DFT results

* ZrRhBi [F-43m], (001) biaxial strain, ε = -1%: PBEsol atomic volume 21 Å3/atom
* LiY2Ag [P4/mmm]: r2SCAN+SOC atomic volume 25 Å3/atom
* SrLa2S2F4 [I4/mmm]: HISS atomic volume 18 Å3/atom
* HfRuCuSi2 [I-4m2]: AM05 atomic volume 14 Å3/atom
* Cu4Zr2Se3S3 [Cm], (001) biaxial strain, ε = -1.5%: r²SCAN atomic volume 20 Å3/atom
* GeSi5 [Imm2]: PBEsol atomic volume 20 Å3/atom
* YPdRhGe2 [I-4m2]: PET-OMat-S (machine-learned potential) atomic volume 18 Å3/atom
* TaAu [Cmcm]: HSE06 atomic volume 17 Å3/atom
* LaMoN3 [Cmcm]: r2SCAN+SOC atomic volume 15 Å3/atom
* In4NSb2As [Pmm2]: PBEsol atomic volume 27 Å3/atom
* Mg5S4Se [R3m]: r²SCAN atomic volume 23 Å3/atom
* SrAgIn [C2/m]: r²SCAN atomic volume 28 Å3/atom
* TiMo2Al [F-43m]: MACE-MPA-0 (machine-learned potential) atomic volume 15 Å3/atom
* Zr2InAs [R3m]: PET-OMAD-S (machine-learned potential) atomic volume 22 Å3/atom
* LiB (lithium monoboride) [P6_3/mmc]: PBEsol atomic volume 11 Å3/atom
* Mg2Zn3Se4Te [R3m], under uniaxial strain of -1.2% in the [1-100] direction: SevenNet-l3i5 (machine-learned potential) atomic volume 26 Å3/atom
* CsLiSnBr2Cl4 [C2]: r²SCAN atomic volume 34 Å3/atom
* BiSbAlS4Br [Cm]: LDA atomic volume 22 Å3/atom
* CuAu4Sn [C2/m]: r²SCAN atomic volume 18 Å3/atom
* InCu2Sn4 [R-3m], (11-20) biaxial strain, ε = -2%: r²SCAN atomic volume 23 Å3/atom
* LaLuO3 [P-6m2]: PBEsol atomic volume 20 Å3/atom
* SnSi2 [I4_1/amd]: PBEsol atomic volume 24 Å3/atom
* ZnSnS2 [Pmc2_1]: r2SCAN+rVV10 atomic volume 25 Å3/atom
* Hf2ZrTi3Nb3Pd3 [Cmm2]: PET-OMat-S (machine-learned potential) atomic volume 18 Å3/atom
* Ta2GeSi3 [C2]: PBEsol atomic volume 15 Å3/atom
* ZrNi2Si2 [I4/mmm]: LDA atomic volume 13 Å3/atom; vs experimental value: volume 13.61 Å³/atom (diffraction)
* In3Ga2AsSb4 [Imm2]: PBEsol atomic volume 31 Å3/atom
* ZrTiFe2 [P4/mmm]: HSE06 atomic volume 14 Å3/atom
* AgAlSe2 (silver aluminum diselenide) [P3m1], under uniaxial strain of +1.5% in the [1-100] direction: HSE06 atomic volume 22 Å3/atom; vs experimental value: unstrained AgAlSe2 (I-42d): volume 23.83 Å³/atom (diffraction)
* YV2Al4 [I4/mmm]: mBEEF atomic volume 17 Å3/atom
* MgScCu2Ga2 [P-3m1]: PBEsol atomic volume 16 Å3/atom
* BaZnTe2O7 [Ama2]: MACE-MPA-0 (machine-learned potential) atomic volume 15 Å3/atom; vs experimental value: volume 14.12 Å³/atom (296 K, diffraction)